At the optB88-vdW level, TaTi2 in Fd-3m shows a magnetization M of 0.53 μB/atom.
According to r²SCAN+D3(BJ), C3H12GaN in R3m (at 6 GPa) has a mean atomic volume of 7.0 Å^3/atom. In experiments on C3H12GaN (R3m) at ambient pressure, the volume is 9.78 Å³/atom (150 K, diffraction).
According to r2SCAN, In3AlP2Sb2 in C2 has a m_e* of 0.06 m0.
According to LDA, Fe4B3 in C2/c (+4.5% [001]/[010] shear strain) has a calculated energy band gap of 0.00 eV.
At the PBEsol level, SnSiGeO6 in P1 shows a calculated energy band gap of 2.94 eV.
At the TASK level, Hf4SnS9Se in P3m1 shows a m_e* of 0.59 m0.
According to PBEsol, SnCdZnSe3 in Imm2 has a calculated min. direct gap of 0.707 eV.
According to r2SCAN, Ti3Sn in Pmmn (uniaxial [001] strain of +1%) has a calculated energy band gap of 0.00 eV.
According to WC, lanthanum yttrium oxide in R-3 (50% unlike-species pairs, R-3 ordering) (remark: doubtful: it includes the strain energy of another functional's geometry) has a ΔE relative to the R-3 ordered structure (61% unlike pairs) of 27.35 meV/atom.
At the PBEsol level, FePt2Zn in Pmmm (up-up-down spin configuration) shows a magnetization M of 0.28 μB/atom.
At the r²SCAN+D3(BJ) level, PbZn2O3 in Immm (pressurized to 10 GPa) shows a direction-averaged hole mass m_h (harmonic mean) of 0.772 m0.
According to PBEsol+DMFT, NiZn2In in P63/mmc has a largest long-lived d-shell local moment in the paramagnetic state of 0.031 μB, an instantaneous d-shell moment (maximum over sites) of 0.898 μB and a quasiparticle mass enhancement factor m*/m_b of 1.108.
At the PBEsol level, cubic perovskite BaMoO3 shows a K_0 of 195 GPa.
At the HSE06 level, tetragonal zircon BiVO4 in I41/amd (+1.5% uniaxial strain along [001]) shows a mean atomic volume of 14.4 Å^3/atom. In the lab, unstrained BiVO4 (I41/amd) shows a volume of 14.63 Å³/atom (diffraction).
According to PET-OMat-S (machine-learned potential), Sc2Ni4AlSi3 in P-4m2 (remark: without LO-TO splitting) has an ω_max(Γ) of 414 cm^-1.
According to MACE-MPA-0 (machine-learned potential), LaYTa2O8 in C2 ((001)-plane biaxial strain: +2%) has an E_strain of 5.475 meV/atom and an average in-plane normal stress (+ tensile, − compressive) of 2.942 GPa.
According to r2SCAN, Ga3Al2AsNP3 in C2221 (+1% biaxial strain in the (001) plane) has a maximum first-shell bond length around arsenic of 2.470 Å and a strain along the (001) plane normal of -0.949 %.
At the rSCAN level, RuPtCu2Al2 in Fmm2 shows a density of states N(E) averaged over approximately E_F ± 0.2 eV of 0.488 states/eV per atom.
At the r2SCAN level, C12H12Cl4AgN2 in P-1 (remark: doubtful: a missing or small moment may come from starting with too little spin, or none) shows a density of states N(E) averaged over approximately E_F ± 0.4 eV of 0.082 states/eV per atom.
At the PBEsol+DMFT level, TiSn3S8 in P3m1 shows a largest long-lived d-shell local moment in the paramagnetic state of 0.058 μB and an instantaneous d-shell moment (maximum over sites) of 1.413 μB.
At the PBEsol level, ThBi in R-3m (uniaxial [0001] strain of +2%) shows an a-axis lattice constant of 3.595 Å, a unit-cell parameter c of 16.07 Å, a ρ_calc of 12.22 g/cm^3, a nearest-neighbor distance averaged over all atoms of 3.388 Å, a min. Bi–1NN distance of 3.388 Å and a maximum first-shell bond length around bismuth of 3.595 Å.
At the PBEsol level, Ti4Mn3Pd in P4/mmm (+1.6% uniaxial strain along [110]) shows a density of states N(E) averaged over approximately E_F ± 0.2 eV of 0.673 states/eV per atom, a spin polarisation of the electronic states near the Fermi level of -25.84 %, a largest on-site spin moment of 0.337 μB, an E_strain of 2.546 meV/atom and a uniaxial normal stress (compression negative) of 4.223 GPa.
At the SevenNet-l3i5 (machine-learned potential) level, ScFeCo in Imma shows a formation enthalpy of -0.37 eV per atom.
At the TASK level, Cd3ZnS3Se in Amm2 shows a direction-averaged hole mass m_h (harmonic mean) of 0.454 m0 and a median photon energy hν for optical transitions of 7.351 eV.
According to r2SCAN, hexagonal close-packed lutetium ([11-20] axis strained by +1.5%, remaining dimensions unchanged) has a nearest-neighbor distance averaged over all atoms of 3.403 Å, a min. Lu–1NN distance of 3.403 Å and a maximum first-shell bond length around lutetium of 3.557 Å.
At the rev-vdW-DF2 level, LiH2I in P2_1/m (remark: doubtful) shows a nearest-neighbor distance averaged over all atoms of 1.800 Å, a unit-cell parameter c of 9.480 Å and a mean bond length between the Li site and its 2 nearest neighbours of 2.823 Å.
At the HSE06 level, YSc2Al2N5 in C2/m shows a calculated energy band gap of 1.87 eV.
At the PBEsol level, FePd3Cu in Cmcm (remark: without LO-TO splitting) shows an ω_max(Γ) of 246 cm^-1.
At the r2SCAN level, Fe7Co3PdNi3 in P4mm (+3.6% [001]/[100] shear strain) shows a magnetization M of 1.97 μB/atom.
At the SevenNet-l3i5 (machine-learned potential) level, SrAg2IrF8 in P2/m (remark: doubtful: it relaxed to a cell whose proportions differ from the given one's by over 8%) shows a lowest ω_opt(Γ) (< 0 if imaginary) of -45.22 cm^-1.
At the HSE06 level, Pd2BiSbAs2 in P2_1 (remark: doubtful: it includes the strain energy of another functional's geometry) shows a formation enthalpy of -0.37 eV per atom.
According to mBEEF, Mn4HgO5 in I4/m (treated as non-magnetic) has a mean atomic volume of 9.7 Å^3/atom.